| Crystal | Symmetry | Case | Functional | Remark | Result | expt. |
|---|---|---|---|---|---|---|
| calcite-type CoCO3 | - | - | revTPSS | - | bulk modulus B0 127 GPa | bulk modulus = 125 GPa |
| Ba2TbNbO6 | I4/m, no. 87 | - | PBE | - | unit cell dimension a 6.007 Å; c-axis length 8.576 Å | a = 5.984, c = 8.482 Å (diffraction) |
| CeTe3 | Cmcm, no. 63 | - | revTPSS | - | mean atomic volume 30.8 Å3/atom | CeTe3 (Ama2): volume = 31.13 Å³/atom (diffraction) |
| orthoferrite YFeO3 | - | on the r2SCAN+U structure | LC-ωPBE | - | computed direct band gap 8.92 eV | band gap = 2.6 eV (n-type) |
| orthorhombic Ba2YCu3O7 | - | - | vdW-DF-cx | - | longitudinal acoustic velocity (vL) 5.72 km/s; transverse sound velocity vt 3.10 km/s; Debye characteristic temperature 434 K | longitudinal speed of sound = 4.2 km/s (ceramic, 300 K), transverse speed of sound = 2.6 km/s (ceramic, 300 K), Debye temperature = 410 K (ceramic, calorimetric, low-temperature specific heat) |
| A15 Cr3Ga | Pm-3n | - | PBE | - | unit cell dimension a 4.592 Å | a = 4.652 Å |
| scheelite-type BaMoO4 | - | on the r2SCAN structure | r²SCAN with independent particles and HSE06's gap, at 589 nm | - | index of refraction 1.98; refractive index anisotropy (Δn) 0.0324 | - |
| MoPt2-type VPt2 | - | - | r²SCAN-L | - | mean atomic volume 14.7 Å3/atom | volume = 14.39 Å³/atom (diffraction) |
| YbVO4 | I41/amd | - | PBE | - | unit cell dimension a 7.144 Å; c-axis length 6.290 Å | a = 7.04, c = 6.23 Å (diffraction) |
| orthorhombic CaH2 | - | - | LDA | - | formation energy per atom -0.75 eV/atom | formation enthalpy = -186.2 kJ/mol (298 K) |
| EuSe2 | I4/mcm, no. 140 | - | rev-vdW-DF2 | - | unit cell dimension a 6.333 Å; c-axis length 7.581 Å | a = 6.396, c = 7.859 Å (tetragonal, single crystal, 273 K, single-crystal X-ray diffraction) |
| alpha-MoO3 | Pnma | - | PBE | it relaxed far from the starting structure | formation energy per atom -1.91 eV/atom | formation enthalpy = -180.3 kcal/mol (orthorhombic MoO3 type, 298 K) |
| D022 TaPd3 | - | - | SCAN | - | mean atomic volume 14.9 Å3/atom | volume = 15.01 Å³/atom (diffraction) |
| dhcp La | P63/mmc | - | HSE06 | - | polycrystalline shear modulus G 14.5 GPa; orientation-averaged Young's modulus 36.4 GPa; polycrystalline Poisson's ratio ν 0.257; single-crystal elastic constant C11 46.3 GPa; single-crystal elastic constant C12 18.3 GPa; single-crystal elastic constant C13 11.7 GPa | shear modulus = 14.3 GPa (dhcp, 300 K), Young's modulus = 36.6 GPa (298 K), Poisson's ratio = 0.28 (polycrystal, 295 K) |
| BiPS4 | Ibca, no. 73 | - | LAK | - | computed direct band gap 2.17 eV | - |
| MnPS3 | C2/m | - | rVV10 | in its own antiferromagnetic order | magnetic moment 0.00 Bohr magnetons per atom | - |
| BaCuSF | P4/nmm, no. 129 | - | revPBE | - | unit cell dimension a 4.172 Å; c-axis length 9.195 Å | a = 4.123, c = 9.033 Å |
| L21-Ni2TiAl | - | - | r²SCANh | - | mean atomic volume 12.4 Å3/atom | - |
| CsCdInTe3 | C2/c, no. 15 | - | PBE0 | - | unit cell dimension a 12.729 Å; b-axis lattice constant 12.729 Å; c-axis length 24.729 Å; β 97.39 deg | - |
| rock-salt BaSe | Fm-3m | - | AM05 | without LO-TO splitting | ω_max(Γ) 101 cm⁻¹ | highest zone-centre phonon = 100 cm⁻¹ (infrared reflection TO mode) |
| double perovskite Sr2YbNbO6 | - | - | HSE06+D3 | - | Yb spin moment 0.98 μB | - |
| CaTaO2N | Pmc2_1, no. 26 | - | revPBE | - | mean atomic volume 12.8 Å3/atom | - |
| orthorhombic HoFeO3 | - | - | LDA | 4f moments left out | magnetic moment 0.20 Bohr magnetons per atom | saturation moment per atom = 0.0082 μB (orthoferrite, in a saturating field, weak ferromagnetic moment of canted antiferromagnet) |
| RhGe | Pnma | - | RPBE | - | formation energy per atom -0.52 eV/atom | formation enthalpy = -110 kJ/mol (by direct synthesis calorimetry) |